Calculated properties

- Co6Ir (Cmcm): DFT-PBEsol total magnetic moment per atom 1.48 μB per atom
- NiFeO2 (P4/mmm), (001)-plane biaxial strain: -0.75%: r2SCAN+rVV10 total magnetic moment per atom 1.50 μB per atom
- Fe4CuNi2 (R-3m): AM05 total magnetic moment per atom 1.72 μB per atom
- cementite-type Co3C, -3.6% uniaxial deformation along [100]: DFT (r2SCAN) total magnetic moment per atom 0.92 μB per atom
- MgCr2Te4 (Fd-3m), at 5 GPa: DFT (LDA) total magnetic moment per atom 0.86 μB per atom
- PdNi3 (Fm-3m): DFT (r2SCAN) total magnetic moment per atom 0.59 μB per atom [lab value: Ni0.75Pd0.25 (alloy, Fm-3m): saturation moment per atom 0.59 μB]
- CuCo2Ru (Cm), (100)-plane biaxial strain: +3%: DFT (LDA) total magnetic moment per atom 0.79 μB per atom
- SrVO2Se (P4/mmm), on the lattice of SrNbO2Se: PW91 (remark: doubtful) total magnetic moment per atom 0.20 μB per atom
- CrI2O7 (Cmcm): PBE+U total magnetic moment per atom 0.20 μB per atom
- Lu2GdFe7Si2 (P63/mmc): PBE+U total magnetic moment per atom 0.35 μB per atom
- Mn3Ag2Cu5 (P4/mmm): DFT-PBEsol total magnetic moment per atom 1.09 μB per atom
- Fe5Pd4Pt (P4/mmm), on the lattice of Fe5Co4Pt: DFT-PBEsol total magnetic moment per atom 1.61 μB per atom
- Pd5CoI2, free-standing 2D crystal: DFT (r2SCAN) total magnetic moment per atom 0.46 μB per atom
- WVSe2Te2 (P3m1): DFT (r2SCAN) total magnetic moment per atom 0.16 μB per atom
- FeYO3 (R-3): PBE+U total magnetic moment per atom 0.00 μB per atom
- ZrHfCr2N4 (Cmmm): HSEsol total magnetic moment per atom 0.81 μB per atom
- Ni2Co3Fe5 (Cmmm), (001)-plane biaxial strain: -1%: DFT-PBE total magnetic moment per atom 1.88 μB per atom
- Fe3Co2Ni (P-3m1), on the lattice of Fe3Co2Pd: DFT-PBEsol total magnetic moment per atom 2.11 μB per atom
- NiPdPtFe (Pmmm): DFT (r2SCAN) total magnetic moment per atom 1.27 μB per atom
- FeCoNi2 (Pmma): revPBE total magnetic moment per atom 1.43 μB per atom
- NiCs3F5 (P4/mbm): DFT (r2SCAN) total magnetic moment per atom 0.22 μB per atom
- FeGe2 (Fmmm), (001)-plane biaxial strain: +1%: DFT-PBE total magnetic moment per atom 0.00 μB per atom
- NiPtFe2 (Pmmm): DFT-PBEsol total magnetic moment per atom 1.61 μB per atom
- NiPtCoFe (Pmmm): DFT-PBEsol total magnetic moment per atom 1.41 μB per atom [lab value: Fe0.25Co0.25Ni0.25Pt0.25 (alloy, Fm-3m): saturation moment per atom 1.464 μB (magnetization isotherm at 50 K)]